Relaxed structures from a DFT study of vanadium (V, which isn't a vacancy) on Li's site in LiNbO3 (R3c)

They can include metastable forms and reference structures, such as a clean host or a free molecule. Learned potentials proposed many of the starting structures, and made any amorphous part.

A periodic cell (Li15Nb16O48V, charge +4), relaxed in r2SCAN with forces of up to 0.39 eV/Å left:
80
Lattice="-5.1376 -8.8986 0 -10.2753 0 0 -5.1376 -2.9662 -9.2559" pbc="T T T"
Li -12.792 -7.395 -9.251
Li -7.751 -7.375 -9.252
V -5.131 -2.959 -9.199
Nb -17.871 -10.336 -8.554
Nb -12.923 -10.309 -8.547
Nb -15.434 -6.04 -8.547
Nb -10.274 -5.931 -8.515
O -9.418 -10.664 -7.784
O -14.791 -4.304 -7.779
O -6.608 -2.831 -7.772
O -12.157 -8.84 -7.669
O -9.27 -7.299 -7.667
O -11.967 -6.127 -7.673
O -6.824 -6.105 -7.68
O -9.597 -4.379 -7.666
O -11.847 -2.846 -7.677
O -14.512 -10.548 -7.631
O -17.286 -8.85 -7.629
O -14.44 -7.293 -7.627
Li -10.275 -8.906 -6.998
Li -12.847 -4.445 -7.005
Li -7.705 -4.445 -7.004
Li -15.409 -8.898 -6.812
Nb -12.847 -7.383 -6.211
Nb -7.728 -7.43 -6.213
Nb -10.254 -2.974 -6.213
Nb -5.136 -2.965 -6.131
O -16.076 -10.334 -5.356
O -13.844 -8.754 -5.361
O -16.326 -7.61 -5.353
O -10.988 -10.32 -5.342
O -8.727 -8.781 -5.35
O -11.164 -7.582 -5.322
O -8.399 -5.87 -5.329
O -13.521 -5.848 -5.343
O -6.102 -4.359 -5.33
O -11.262 -4.344 -5.329
O -8.583 -3.166 -5.346
O -13.717 -3.111 -5.337
Li -12.903 -10.38 -4.69
Li -17.951 -10.323 -4.683
Li -15.379 -5.986 -4.684
Li -10.274 -5.934 -4.65
Nb -15.407 -8.895 -3.916
Nb -10.346 -8.84 -3.94
Nb -7.72 -4.541 -3.947
Nb -12.752 -4.409 -3.944
O -6.82 -9.087 -3.056
O -14.731 -7.343 -3.052
O -9.271 -1.369 -3.057
O -11.969 -9.053 -2.985
O -9.616 -7.355 -3.015
O -11.839 -5.786 -3.012
O -6.728 -5.833 -2.978
O -9.368 -4.651 -3.011
O -4.22 -4.601 -3.019
O -12.127 -2.903 -2.982
O -7.007 -2.936 -3.028
O -4.173 -1.352 -3.018
Li -12.848 -7.381 -2.382
Li -7.729 -7.441 -2.378
Li -10.238 -2.973 -2.376
Li -5.131 -2.961 -2.305
Nb -5.023 -5.808 -1.721
Nb -7.66 -1.643 -1.723
Nb -2.722 -1.44 -1.714
Nb -10.273 -5.929 -1.622
O -13.79 -8.905 -0.673
O -8.368 -8.815 -0.729
O -5.94 -7.488 -0.667
O -11.301 -7.313 -0.738
O -13.728 -6.139 -0.723
O -8.572 -6.13 -0.729
O -10.955 -4.354 -0.732
O -5.802 -4.421 -0.713
O -8.732 -2.834 -0.731
O -3.556 -2.811 -0.72
O -6.067 -1.673 -0.714
O -11.095 -1.398 -0.662
Li -5.148 -0.056 0

A periodic cell (Li15Nb16O48V, charge +2, atomic moments summing to 1.9 μB), relaxed in r2SCAN with forces of up to 0.21 eV/Å left:
80
Lattice="-5.1376 -8.8986 0 -10.2753 0 0 -5.1376 -2.9662 -9.2559" pbc="T T T"
Li -7.741 -7.398 -9.244
V -5.16 -2.924 -9.107
Nb -17.877 -10.366 -8.586
Nb -12.905 -10.321 -8.56
Nb -15.431 -6.013 -8.568
Nb -10.274 -5.928 -8.537
O -9.416 -10.627 -7.762
O -14.761 -4.331 -7.765
O -14.526 -10.553 -7.661
O -17.303 -8.857 -7.654
O -12.154 -8.842 -7.669
O -9.278 -7.295 -7.673
O -11.96 -6.125 -7.677
O -6.818 -6.12 -7.675
O -9.595 -4.381 -7.673
O -11.851 -2.852 -7.671
O -6.692 -2.839 -7.709
O -14.431 -7.289 -7.648
Li -10.26 -8.904 -6.963
Li -12.849 -4.459 -6.976
Li -7.714 -4.452 -6.967
Li -15.415 -8.899 -6.854
Nb -12.829 -7.403 -6.215
Nb -7.725 -7.413 -6.22
Nb -10.263 -2.976 -6.218
Nb -5.148 -2.969 -6.152
O -16.085 -10.331 -5.364
O -13.838 -8.768 -5.365
O -8.722 -8.79 -5.368
O -16.319 -7.607 -5.36
O -13.524 -5.859 -5.362
O -8.587 -3.157 -5.355
O -13.728 -3.126 -5.351
O -10.979 -10.327 -5.344
O -11.162 -7.588 -5.334
O -8.393 -5.872 -5.345
O -6.114 -4.361 -5.336
O -11.267 -4.337 -5.34
Li -10.269 -5.932 -4.652
Li -12.877 -10.376 -4.627
Li -17.961 -10.349 -4.641
Li -15.393 -5.973 -4.641
Nb -15.408 -8.894 -3.922
Nb -10.282 -8.883 -3.918
Nb -7.699 -4.469 -3.917
Nb -12.807 -4.435 -3.93
O -6.818 -9.092 -3.06
O -14.728 -7.348 -3.059
O -9.274 -1.366 -3.056
O -11.946 -9.077 -3.028
O -9.595 -7.353 -3.022
O -11.853 -5.806 -3.028
O -6.731 -5.822 -3.006
O -9.386 -4.643 -3.035
O -4.24 -4.63 -3.04
O -12.146 -2.914 -3.015
O -7.027 -2.919 -3.036
O -4.146 -1.354 -3.026
Li -12.854 -7.415 -2.363
Li -7.698 -7.443 -2.352
Li -10.245 -2.954 -2.358
Li -5.139 -2.952 -2.304
Nb -5.085 -5.872 -1.654
Nb -10.265 -5.916 -1.644
Nb -7.702 -1.515 -1.63
Nb -2.609 -1.467 -1.635
O -13.595 -8.858 -0.734
O -8.382 -8.816 -0.746
O -6.043 -7.369 -0.718
O -11.27 -7.3 -0.74
O -13.731 -6.11 -0.729
O -8.596 -6.099 -0.722
O -10.967 -4.363 -0.741
O -5.815 -4.398 -0.726
O -8.717 -2.85 -0.745
O -3.555 -2.833 -0.727
O -6.043 -1.667 -0.721
O -11.158 -1.532 -0.685
Li -7.676 -4.413 0
Li -5.117 -0.037 -0.006

A periodic cell (Li15Nb16O48V), relaxed in r2SCAN with forces of up to 0.33 eV/Å left:
80
Lattice="-5.1376 -8.8986 0 -10.2753 0 0 -5.1376 -2.9662 -9.2559" pbc="T T T"
Li -12.828 -7.394 -9.253
Li -15.367 -11.812 -9.248
Li -17.971 -7.449 -9.239
V -10.266 -11.686 -8.95
Nb -18.091 -10.482 -8.658
Nb -12.676 -10.369 -8.626
Nb -15.412 -5.958 -8.568
Nb -10.283 -5.92 -8.552
O -14.683 -4.306 -7.751
O -14.461 -10.616 -7.66
O -17.392 -8.829 -7.661
O -12.115 -8.832 -7.675
O -14.427 -7.275 -7.657
O -9.31 -7.266 -7.654
O -11.968 -6.113 -7.685
O -6.794 -6.092 -7.655
O -9.601 -4.392 -7.678
O -11.898 -2.834 -7.678
O -9.53 -10.487 -7.582
O -6.707 -2.948 -7.575
Li -15.423 -8.943 -7.019
Li -10.281 -8.833 -6.861
Li -7.745 -4.507 -6.92
Li -12.817 -4.438 -6.931
Nb -7.67 -7.5 -6.29
Nb -10.231 -2.871 -6.323
Nb -12.836 -7.413 -6.233
Nb -5.186 -2.966 -6.133
O -16.105 -10.298 -5.383
O -13.823 -8.785 -5.378
O -16.294 -7.592 -5.36
O -13.509 -5.87 -5.366
O -8.372 -5.882 -5.355
O -11.271 -4.313 -5.368
O -8.728 -8.758 -5.314
O -11.164 -7.593 -5.339
O -6.097 -4.386 -5.268
O -8.624 -3.175 -5.335
O -13.731 -3.12 -5.337
O -11.005 -10.341 -5.237
Li -10.258 -5.92 -4.689
Li -7.696 -10.347 -4.635
Li -15.364 -5.965 -4.647
Li -7.752 -1.516 -4.616
Nb -7.744 -4.525 -3.962
Nb -12.723 -4.407 -3.985
Nb -15.401 -8.884 -3.934
Nb -10.278 -8.883 -3.895
O -6.805 -9.081 -3.062
O -14.703 -7.337 -3.101
O -4.218 -4.62 -3.071
O -9.289 -1.374 -3.079
O -11.957 -9.045 -3.007
O -9.613 -7.341 -2.983
O -11.858 -5.791 -3.026
O -6.747 -5.838 -2.978
O -9.394 -4.633 -3.03
O -12.119 -2.891 -3
O -7.053 -2.922 -3.048
O -4.132 -1.336 -2.997
Li -7.705 -7.454 -2.357
Li -12.856 -7.393 -2.372
Li -10.216 -2.987 -2.362
Li -5.134 -2.935 -2.36
Nb -5.072 -5.806 -1.725
Nb -7.683 -1.547 -1.67
Nb -10.262 -5.929 -1.585
Nb -2.554 -1.467 -1.604
O -13.655 -8.874 -0.806
O -8.35 -8.791 -0.768
O -5.951 -7.377 -0.789
O -13.731 -6.089 -0.758
O -5.821 -4.357 -0.75
O -8.719 -2.853 -0.753
O -11.271 -7.241 -0.671
O -8.618 -6.088 -0.67
O -10.959 -4.305 -0.735
O -3.521 -2.83 -0.714
O -6.034 -1.633 -0.734
O -11.147 -1.44 -0.601

A periodic cell (Li15Nb16O48V, atomic moments summing to 1.8 μB), relaxed in r2SCAN with forces of up to 0.16 eV/Å left:
80
Lattice="-5.1376 -8.8986 0 -10.2753 0 0 -5.1376 -2.9662 -9.2559" pbc="T T T"
Li -15.397 -11.847 -9.254
Li -17.981 -7.442 -9.246
V -5.123 -2.956 -9.046
Nb -17.948 -10.426 -8.612
Nb -12.851 -10.348 -8.576
Nb -15.413 -5.994 -8.624
Nb -10.273 -5.922 -8.553
O -14.508 -10.579 -7.675
O -9.445 -10.526 -7.677
O -12.147 -8.857 -7.66
O -14.413 -7.297 -7.675
O -9.291 -7.284 -7.676
O -11.957 -6.122 -7.684
O -6.81 -6.087 -7.659
O -14.719 -4.359 -7.671
O -9.589 -4.39 -7.668
O -11.859 -2.867 -7.666
O -6.708 -2.887 -7.689
O -17.354 -8.859 -7.625
Li -15.425 -8.915 -6.954
Li -10.262 -8.87 -6.938
Li -12.835 -4.465 -6.941
Li -7.718 -4.47 -6.936
Nb -7.665 -7.42 -6.293
Nb -12.855 -7.404 -6.237
Nb -10.271 -2.966 -6.233
Nb -5.115 -2.965 -6.198
O -16.096 -10.323 -5.372
O -13.837 -8.779 -5.372
O -16.292 -7.591 -5.357
O -11.179 -7.588 -5.355
O -13.526 -5.86 -5.362
O -11.266 -4.338 -5.354
O -8.603 -3.147 -5.356
O -10.998 -10.333 -5.314
O -8.723 -8.726 -5.321
O -8.399 -5.865 -5.349
O -6.109 -4.318 -5.292
O -13.71 -3.11 -5.327
Li -10.268 -5.944 -4.663
Li -7.693 -10.328 -4.643
Li -15.385 -5.938 -4.634
Li -7.73 -1.497 -4.63
Nb -10.269 -8.912 -3.972
Nb -7.71 -4.521 -3.966
Nb -15.408 -8.888 -3.926
Nb -12.811 -4.43 -3.923
O -6.818 -9.086 -3.068
O -14.717 -7.354 -3.053
O -9.285 -1.364 -3.07
O -11.961 -9.055 -3.018
O -9.633 -7.373 -2.988
O -11.86 -5.805 -3.031
O -6.728 -5.846 -3.016
O -9.388 -4.617 -3.02
O -4.238 -4.632 -3.05
O -12.129 -2.917 -3.009
O -7.055 -2.935 -3.01
O -4.139 -1.37 -3.039
Li -7.721 -7.452 -2.358
Li -12.848 -7.401 -2.347
Li -10.229 -2.962 -2.336
Li -5.145 -2.976 -2.344
Nb -10.236 -5.928 -1.663
Nb -7.648 -1.511 -1.695
Nb -5.117 -5.899 -1.635
Nb -2.607 -1.479 -1.63
O -8.395 -8.824 -0.756
O -13.598 -8.86 -0.727
O -6.066 -7.341 -0.722
O -11.272 -7.238 -0.666
O -13.736 -6.11 -0.749
O -8.575 -6.103 -0.717
O -10.977 -4.371 -0.711
O -5.83 -4.393 -0.732
O -3.552 -2.858 -0.729
O -8.73 -2.802 -0.73
O -6.015 -1.652 -0.729
O -11.176 -1.555 -0.712
Li -7.707 -4.406 -0.01

A periodic cell (Li15Nb16O48V, atomic moments summing to 3.7 μB), relaxed in r2SCAN with forces of up to 0.15 eV/Å left:
80
Lattice="-5.1376 -8.8986 0 -10.2753 0 0 -5.1376 -2.9662 -9.2559" pbc="T T T"
Li -15.396 -11.852 -9.254
Li -17.984 -7.435 -9.252
V -5.139 -2.962 -9.048
Nb -17.932 -10.408 -8.603
Nb -12.851 -10.349 -8.575
Nb -15.409 -5.995 -8.624
Nb -10.273 -5.923 -8.551
O -14.512 -10.573 -7.674
O -9.434 -10.542 -7.694
O -12.147 -8.855 -7.66
O -14.412 -7.298 -7.67
O -9.291 -7.289 -7.677
O -11.954 -6.12 -7.682
O -6.816 -6.091 -7.655
O -9.586 -4.39 -7.667
O -14.726 -4.348 -7.672
O -11.854 -2.864 -7.663
O -6.717 -2.887 -7.686
O -17.333 -8.863 -7.639
Li -15.416 -8.914 -6.938
Li -10.259 -8.879 -6.947
Li -12.84 -4.463 -6.949
Li -7.714 -4.469 -6.94
Nb -7.669 -7.399 -6.287
Nb -12.855 -7.404 -6.238
Nb -10.267 -2.964 -6.235
Nb -5.116 -2.973 -6.189
O -16.094 -10.325 -5.37
O -13.837 -8.777 -5.368
O -16.295 -7.596 -5.36
O -11.18 -7.584 -5.353
O -13.524 -5.857 -5.363
O -11.263 -4.336 -5.35
O -8.597 -3.145 -5.355
O -10.994 -10.332 -5.33
O -8.723 -8.728 -5.328
O -8.402 -5.863 -5.344
O -6.104 -4.335 -5.305
O -13.711 -3.108 -5.319
Li -10.269 -5.943 -4.663
Li -7.691 -10.325 -4.642
Li -15.384 -5.947 -4.63
Li -7.73 -1.492 -4.634
Nb -10.265 -8.904 -3.97
Nb -7.709 -4.509 -3.959
Nb -15.41 -8.89 -3.924
Nb -12.811 -4.431 -3.924
O -6.821 -9.086 -3.068
O -14.719 -7.352 -3.055
O -9.286 -1.363 -3.066
O -11.96 -9.049 -3.022
O -9.623 -7.371 -2.999
O -11.863 -5.808 -3.032
O -6.726 -5.839 -3.016
O -9.393 -4.626 -3.024
O -4.236 -4.631 -3.045
O -12.13 -2.917 -3.011
O -7.056 -2.936 -3.006
O -4.146 -1.371 -3.042
Li -7.718 -7.45 -2.357
Li -12.85 -7.403 -2.346
Li -10.228 -2.962 -2.336
Li -5.145 -2.978 -2.335
Nb -10.242 -5.926 -1.663
Nb -7.646 -1.499 -1.686
Nb -5.117 -5.896 -1.635
Nb -2.612 -1.479 -1.632
O -8.396 -8.821 -0.759
O -13.605 -8.872 -0.707
O -11.284 -7.27 -0.692
O -6.069 -7.339 -0.724
O -13.736 -6.109 -0.745
O -8.587 -6.102 -0.712
O -10.978 -4.379 -0.717
O -5.832 -4.391 -0.73
O -3.554 -2.859 -0.73
O -8.726 -2.792 -0.72
O -6.01 -1.653 -0.726
O -11.183 -1.567 -0.715
Li -7.706 -4.404 -0.008

A periodic cell (Li15Nb16O48V, charge -2), relaxed in r2SCAN with forces of up to 0.29 eV/Å left:
80
Lattice="-5.1376 -8.8986 0 -10.2753 0 0 -5.1376 -2.9662 -9.2559" pbc="T T T"
Li -15.385 -11.811 -9.232
Li -12.902 -7.417 -9.227
V -5.116 -2.956 -8.879
Nb -18.118 -10.513 -8.635
Nb -12.635 -10.432 -8.635
Nb -10.268 -5.934 -8.556
Nb -15.437 -5.759 -8.626
O -12.137 -8.876 -7.665
O -9.29 -7.278 -7.657
O -14.378 -7.24 -7.673
O -11.935 -6.119 -7.672
O -6.791 -6.074 -7.67
O -9.6 -4.415 -7.661
O -11.877 -2.841 -7.66
O -14.448 -10.648 -7.633
O -9.546 -10.416 -7.58
O -17.366 -8.846 -7.629
O -14.528 -4.327 -7.573
O -6.717 -3.055 -7.574
Li -15.382 -8.913 -7.081
Li -10.313 -8.806 -6.868
Li -12.735 -4.457 -6.865
Li -7.758 -4.521 -6.879
Nb -7.633 -7.501 -6.313
Nb -12.938 -7.413 -6.296
Nb -10.234 -2.865 -6.307
Nb -5.118 -2.965 -6.183
O -16.119 -10.3 -5.361
O -13.841 -8.809 -5.375
O -11.186 -7.606 -5.369
O -8.367 -5.879 -5.361
O -11.258 -4.323 -5.357
O -11.002 -10.335 -5.253
O -8.706 -8.734 -5.317
O -16.272 -7.569 -5.347
O -13.499 -5.875 -5.331
O -8.624 -3.174 -5.312
O -13.693 -3.087 -5.265
O -6.084 -4.352 -5.241
Li -10.273 -5.943 -4.675
Li -7.709 -10.323 -4.619
Li -15.361 -5.928 -4.606
Li -7.733 -1.523 -4.635
Nb -10.323 -8.855 -3.968
Nb -7.723 -4.543 -3.974
Nb -12.742 -4.416 -3.96
Nb -15.405 -8.888 -3.924
O -6.816 -9.056 -3.075
O -14.679 -7.361 -3.071
O -9.298 -1.383 -3.072
O -11.979 -9.059 -3
O -9.627 -7.355 -3.01
O -6.714 -5.853 -2.987
O -11.84 -5.8 -3.021
O -9.363 -4.651 -3.006
O -4.203 -4.646 -3.044
O -12.099 -2.906 -2.975
O -7.042 -2.936 -3.031
O -4.135 -1.327 -3.032
Li -5.135 -2.971 -2.383
Li -12.82 -7.383 -2.344
Li -7.74 -7.44 -2.348
Li -10.212 -3.015 -2.339
Nb -5.085 -5.869 -1.662
Nb -7.67 -1.555 -1.678
Nb -2.63 -1.481 -1.65
Nb -10.265 -5.936 -1.55
O -8.388 -8.817 -0.752
O -5.94 -7.396 -0.758
O -13.692 -6.109 -0.755
O -8.745 -2.875 -0.782
O -13.666 -8.935 -0.747
O -11.276 -7.286 -0.674
O -8.591 -6.141 -0.683
O -10.961 -4.377 -0.706
O -5.842 -4.401 -0.728
O -3.55 -2.878 -0.732
O -6.025 -1.644 -0.728
O -11.172 -1.415 -0.721
Li -12.802 -4.493 -0.003

A periodic cell (Li15Nb16O48V, charge -2, atomic moments summing to 3.7 μB), relaxed in r2SCAN with forces of up to 0.13 eV/Å left:
80
Lattice="-5.1376 -8.8986 0 -10.2753 0 0 -5.1376 -2.9662 -9.2559" pbc="T T T"
V -5.139 -2.944 -9.023
Nb -17.94 -10.428 -8.622
Nb -12.847 -10.386 -8.623
Nb -15.401 -6.005 -8.649
Nb -10.268 -5.959 -8.598
O -14.527 -10.549 -7.659
O -9.432 -10.516 -7.655
O -14.418 -7.31 -7.671
O -9.294 -7.304 -7.674
O -11.965 -6.101 -7.667
O -6.815 -6.086 -7.655
O -11.865 -2.873 -7.658
O -6.732 -2.898 -7.661
O -17.344 -8.869 -7.608
O -12.169 -8.871 -7.63
O -14.732 -4.369 -7.646
O -9.619 -4.411 -7.631
Li -12.839 -4.466 -6.957
Li -7.728 -4.484 -6.95
Li -15.423 -8.915 -6.95
Li -10.27 -8.882 -6.944
Nb -12.824 -7.413 -6.289
Nb -7.648 -7.405 -6.319
Nb -10.227 -2.954 -6.291
Nb -5.107 -2.969 -6.22
O -16.106 -10.321 -5.352
O -16.288 -7.582 -5.357
O -11.166 -7.575 -5.356
O -13.53 -5.859 -5.354
O -8.411 -5.861 -5.353
O -8.582 -3.138 -5.358
O -11.008 -10.335 -5.317
O -13.835 -8.746 -5.33
O -8.714 -8.71 -5.301
O -11.256 -4.286 -5.305
O -6.092 -4.313 -5.265
O -13.711 -3.097 -5.326
Li -7.689 -10.329 -4.664
Li -10.26 -5.926 -4.665
Li -12.861 -10.379 -4.638
Li -15.375 -5.954 -4.639
Nb -15.406 -8.922 -3.97
Nb -10.26 -8.922 -4
Nb -12.803 -4.471 -3.981
Nb -7.698 -4.527 -3.988
O -6.826 -9.067 -3.051
O -9.291 -1.378 -3.062
O -11.969 -9.049 -3.017
O -14.744 -7.367 -3.029
O -9.634 -7.386 -2.971
O -6.736 -5.854 -3.014
O -11.864 -5.827 -3.031
O -9.393 -4.62 -3.024
O -4.246 -4.606 -3.03
O -7.066 -2.952 -2.986
O -12.16 -2.934 -2.971
O -4.152 -1.377 -3.039
Li -7.73 -7.454 -2.359
Li -10.235 -2.981 -2.357
Li -12.85 -7.411 -2.349
Li -5.15 -2.977 -2.342
Nb -10.229 -5.931 -1.689
Nb -5.082 -5.885 -1.69
Nb -7.631 -1.495 -1.714
Nb -2.577 -1.494 -1.683
O -13.606 -8.858 -0.717
O -8.399 -8.824 -0.737
O -6.079 -7.296 -0.686
O -11.27 -7.237 -0.653
O -13.726 -6.106 -0.739
O -8.581 -6.091 -0.714
O -10.987 -4.375 -0.714
O -5.841 -4.392 -0.716
O -8.726 -2.78 -0.7
O -3.554 -2.819 -0.684
O -11.17 -1.567 -0.711
O -6.011 -1.644 -0.727
Li -10.254 -8.885 -0.017
Li -12.838 -4.463 -0.004
Li -7.706 -4.411 -0.019

A periodic cell (Li15Nb16O48V, charge -1, atomic moments summing to 0.9 μB), relaxed in r2SCAN with forces of up to 0.14 eV/Å left:
80
Lattice="-5.1376 -8.8986 0 -10.2753 0 0 -5.1376 -2.9662 -9.2559" pbc="T T T"
Li -15.374 -11.805 -9.244
Li -17.971 -7.438 -9.249
V -5.198 -2.912 -8.933
Nb -17.978 -10.419 -8.621
Nb -12.718 -10.36 -8.632
Nb -15.404 -5.972 -8.614
Nb -10.276 -5.919 -8.551
O -14.487 -10.623 -7.662
O -9.467 -10.478 -7.657
O -12.118 -8.847 -7.665
O -14.412 -7.301 -7.672
O -9.293 -7.277 -7.665
O -11.96 -6.115 -7.685
O -14.682 -4.368 -7.651
O -9.59 -4.406 -7.655
O -11.873 -2.846 -7.66
O -17.356 -8.85 -7.619
O -6.804 -6.077 -7.644
O -6.736 -2.954 -7.59
Li -15.394 -8.933 -7.002
Li -10.259 -8.851 -6.901
Li -7.737 -4.487 -6.901
Li -12.81 -4.448 -6.92
Nb -7.649 -7.417 -6.293
Nb -10.232 -2.886 -6.285
Nb -12.857 -7.412 -6.246
Nb -5.132 -2.967 -6.213
O -16.101 -10.293 -5.369
O -13.828 -8.786 -5.369
O -11.176 -7.58 -5.353
O -13.513 -5.866 -5.365
O -11.26 -4.314 -5.365
O -10.996 -10.322 -5.293
O -8.718 -8.708 -5.304
O -16.283 -7.569 -5.348
O -8.396 -5.861 -5.332
O -13.701 -3.099 -5.32
O -8.612 -3.148 -5.32
O -6.097 -4.328 -5.247
Li -10.271 -5.917 -4.677
Li -7.694 -10.323 -4.646
Li -15.36 -5.924 -4.624
Li -7.723 -1.501 -4.613
Nb -10.273 -8.905 -3.968
Nb -7.707 -4.505 -3.962
Nb -12.764 -4.398 -3.968
Nb -15.407 -8.875 -3.923
O -6.813 -9.071 -3.064
O -14.693 -7.34 -3.075
O -4.218 -4.63 -3.061
O -9.294 -1.352 -3.054
O -11.969 -9.036 -2.999
O -9.632 -7.368 -2.975
O -11.858 -5.786 -3.038
O -6.733 -5.837 -2.995
O -9.384 -4.612 -2.999
O -12.111 -2.896 -2.996
O -7.066 -2.912 -2.995
O -4.139 -1.361 -3.027
Li -12.841 -7.372 -2.352
Li -7.716 -7.445 -2.364
Li -5.148 -2.967 -2.361
Li -10.221 -2.965 -2.325
Nb -5.095 -5.852 -1.668
Nb -7.659 -1.483 -1.675
Nb -10.234 -5.922 -1.648
Nb -2.607 -1.476 -1.629
O -8.382 -8.815 -0.76
O -6.003 -7.364 -0.786
O -13.674 -8.86 -0.692
O -11.295 -7.236 -0.668
O -13.729 -6.09 -0.746
O -8.609 -6.095 -0.686
O -10.978 -4.354 -0.706
O -5.835 -4.369 -0.74
O -3.546 -2.855 -0.723
O -8.734 -2.793 -0.721
O -6.024 -1.623 -0.713
O -11.169 -1.508 -0.668
Li -7.712 -4.409 -0.003

A periodic cell (Li15Nb16O48V, charge -1, atomic moments summing to 4.6 μB), relaxed in r2SCAN with forces of up to 0.16 eV/Å left:
80
Lattice="-5.1376 -8.8986 0 -10.2753 0 0 -5.1376 -2.9662 -9.2559" pbc="T T T"
V -5.142 -2.939 -9.043
Nb -17.931 -10.39 -8.599
Nb -12.839 -10.37 -8.619
Nb -15.405 -5.984 -8.623
Nb -10.263 -5.961 -8.592
O -14.517 -10.543 -7.658
O -9.431 -10.528 -7.686
O -14.419 -7.287 -7.665
O -9.278 -7.305 -7.674
O -11.959 -6.094 -7.663
O -14.719 -4.335 -7.672
O -11.864 -2.852 -7.665
O -6.709 -2.896 -7.678
O -17.319 -8.861 -7.63
O -12.165 -8.859 -7.632
O -6.814 -6.081 -7.648
O -9.621 -4.406 -7.625
Li -12.828 -4.452 -6.965
Li -7.722 -4.46 -6.958
Li -15.405 -8.9 -6.911
Li -10.266 -8.883 -6.949
Nb -12.817 -7.395 -6.277
Nb -7.672 -7.389 -6.284
Nb -10.217 -2.95 -6.29
Nb -5.122 -2.97 -6.185
O -16.097 -10.311 -5.352
O -16.299 -7.584 -5.364
O -13.526 -5.851 -5.351
O -8.569 -3.138 -5.356
O -10.994 -10.323 -5.327
O -13.835 -8.73 -5.332
O -8.714 -8.73 -5.323
O -11.159 -7.572 -5.348
O -8.408 -5.864 -5.332
O -11.261 -4.271 -5.309
O -6.096 -4.339 -5.3
O -13.719 -3.092 -5.32
Li -10.273 -5.917 -4.67
Li -12.866 -10.362 -4.644
Li -17.953 -10.331 -4.648
Li -15.375 -5.956 -4.624
Nb -15.404 -8.925 -3.964
Nb -10.257 -8.892 -3.968
Nb -12.793 -4.458 -3.974
Nb -7.707 -4.493 -3.953
O -6.825 -9.058 -3.051
O -9.275 -1.373 -3.062
O -11.954 -9.044 -3.02
O -14.746 -7.36 -3.028
O -9.607 -7.369 -2.989
O -11.847 -5.819 -3.033
O -6.731 -5.828 -3.019
O -9.389 -4.614 -3.017
O -4.242 -4.605 -3.034
O -12.164 -2.926 -2.971
O -7.043 -2.933 -2.995
O -4.153 -1.362 -3.037
Li -12.857 -7.405 -2.359
Li -7.702 -7.436 -2.339
Li -10.248 -2.954 -2.336
Li -5.134 -2.968 -2.317
Nb -10.251 -5.921 -1.662
Nb -5.07 -5.884 -1.688
Nb -7.649 -1.491 -1.681
Nb -2.573 -1.471 -1.673
O -13.607 -8.864 -0.705
O -8.401 -8.816 -0.735
O -11.277 -7.273 -0.69
O -6.075 -7.298 -0.696
O -13.712 -6.101 -0.741
O -8.593 -6.087 -0.715
O -10.978 -4.373 -0.709
O -5.832 -4.389 -0.713
O -8.713 -2.793 -0.707
O -3.551 -2.802 -0.681
O -11.155 -1.567 -0.721
O -6.015 -1.641 -0.726
Li -10.251 -8.896 -0.006
Li -7.698 -4.412 -0.01
Li -2.574 -4.436 -0.004

A periodic cell (Li15Nb16O48V, charge +1, atomic moments summing to 2.7 μB), relaxed in r2SCAN with forces of up to 0.15 eV/Å left:
80
Lattice="-5.1376 -8.8986 0 -10.2753 0 0 -5.1376 -2.9662 -9.2559" pbc="T T T"
Li -7.726 -7.407 -9.25
Li -10.259 -2.981 -9.254
V -5.138 -2.965 -9.069
Nb -17.938 -10.37 -8.568
Nb -12.858 -10.349 -8.575
Nb -15.423 -5.968 -8.572
Nb -10.273 -5.93 -8.549
O -14.506 -10.574 -7.672
O -9.417 -10.554 -7.7
O -17.298 -8.844 -7.663
O -12.154 -8.848 -7.668
O -14.424 -7.287 -7.668
O -9.278 -7.292 -7.674
O -11.956 -6.121 -7.681
O -6.812 -6.107 -7.679
O -14.706 -4.361 -7.7
O -9.595 -4.388 -7.673
O -6.697 -2.882 -7.694
O -11.859 -2.843 -7.668
Li -15.405 -8.905 -6.898
Li -10.271 -8.886 -6.944
Li -12.825 -4.454 -6.945
Li -7.717 -4.458 -6.947
Nb -12.842 -7.402 -6.233
Nb -7.712 -7.417 -6.233
Nb -10.263 -2.966 -6.233
Nb -5.138 -2.963 -6.173
O -16.086 -10.321 -5.372
O -13.841 -8.769 -5.371
O -8.713 -8.778 -5.363
O -16.312 -7.595 -5.359
O -13.522 -5.861 -5.362
O -8.388 -5.871 -5.356
O -11.267 -4.33 -5.353
O -8.593 -3.153 -5.352
O -10.986 -10.324 -5.336
O -11.168 -7.59 -5.348
O -6.113 -4.351 -5.33
O -13.725 -3.118 -5.333
Li -12.873 -10.376 -4.627
Li -17.96 -10.349 -4.638
Li -15.388 -5.955 -4.633
Li -10.268 -5.926 -4.648
Nb -15.409 -8.893 -3.924
Nb -10.288 -8.884 -3.925
Nb -7.702 -4.468 -3.92
Nb -12.818 -4.437 -3.927
O -6.82 -9.085 -3.069
O -14.724 -7.351 -3.057
O -9.28 -1.365 -3.059
O -11.956 -9.073 -3.031
O -9.598 -7.355 -3.031
O -11.852 -5.809 -3.032
O -6.733 -5.823 -3.014
O -9.386 -4.642 -3.042
O -4.238 -4.632 -3.045
O -12.144 -2.914 -3.021
O -7.024 -2.918 -3.036
O -4.154 -1.357 -3.038
Li -7.708 -7.441 -2.352
Li -10.249 -2.967 -2.355
Li -12.847 -7.403 -2.349
Li -5.138 -2.962 -2.312
Nb -10.274 -5.927 -1.623
Nb -5.109 -5.896 -1.635
Nb -7.697 -1.512 -1.634
Nb -2.607 -1.474 -1.635
O -8.393 -8.819 -0.759
O -8.718 -2.857 -0.758
O -13.586 -8.866 -0.723
O -11.276 -7.298 -0.732
O -6.071 -7.331 -0.727
O -13.726 -6.11 -0.739
O -8.6 -6.104 -0.715
O -10.966 -4.382 -0.732
O -5.825 -4.391 -0.731
O -3.564 -2.846 -0.734
O -6.038 -1.656 -0.723
O -11.171 -1.584 -0.72
Li -7.693 -4.425 0.001
